Calculated properties

Experiment gives unstrained FeWO4 (P2/c) a volume of 11.26 Å³/atom (diffraction). We ran MACE-MPA-0 (machine-learned potential) on ferberite (iron tungstate) ((001) plane strained biaxially by +2.25%) and found that its mean atomic volume is 12 Å^3/atom.
We ran PBEsol on rhombohedral SrLa₂SnO₆ (No. 146) ((0001) plane strained biaxially by -1%) and found that its mean atomic volume is 15 Å^3/atom.
Experimentally, unstrained Sc2O3 (Ia-3) has a volume of 11.92 Å³/atom (diffraction). We ran r²SCAN on orthorhombic scandium oxide (Sc₂O₃) (No. 61) ((100) plane strained biaxially by +2.4%) and found that its mean atomic volume is 12 Å^3/atom.
When BaTiSe3 (P3m1) is calculated with optB88-vdW, the mean atomic volume is 28 Å^3/atom.
We ran PBEsol on rhombohedral Hf₃Cr₂C₂N₃ (No. 160) and found that its mean atomic volume is 10 Å^3/atom.
When trigonal Sc₂MnRu₃ (No. 164) is calculated with r²SCAN, the mean atomic volume is 15 Å^3/atom.
We ran HSE06 on orthorhombic KAlTe₂ (No. 71) and found that its mean atomic volume is 41 Å^3/atom.
When tetragonal Hf₄Pd₄TlInSb₂ (No. 82) is calculated with r²SCAN, the mean atomic volume is 21 Å^3/atom.
Measurements on SiC (P3m1) find a volume of 10.35 Å³/atom (diffraction). We ran GFN1-xTB (tight binding) on 14H-silicon carbide (No. 156) and found that its mean atomic volume is 11 Å^3/atom.
We ran PET-OMAD-S (machine-learned potential) on L12 trinickel silicide and found that its mean atomic volume is 10 Å^3/atom.
When NbS3-I (P-1) (+0.8% biaxial strain in the (001) plane) is calculated with HSE06+D3, the mean atomic volume is 19 Å^3/atom.
When Sr2CuO2ClBr (I4mm) is calculated with PBEsol, the mean atomic volume is 18 Å^3/atom.
We ran PET-OMAD-S (machine-learned potential) on rhombohedral WNb₂Mo₄ (No. 160) and found that its mean atomic volume is 16 Å^3/atom.
In experiments on LuPo (Fm-3m), the volume is 29.20 Å³/atom (diffraction). We ran PBEsol on LuPo (P63/mmc) and found that its mean atomic volume is 29 Å^3/atom.
When tetragonal Au₈Ge (No. 139) is calculated with PBEsol, the mean atomic volume is 17 Å^3/atom.
We ran rev-vdW-DF2 on alpha-nitrogen (No. 205) and found that its mean atomic volume is 21 Å^3/atom.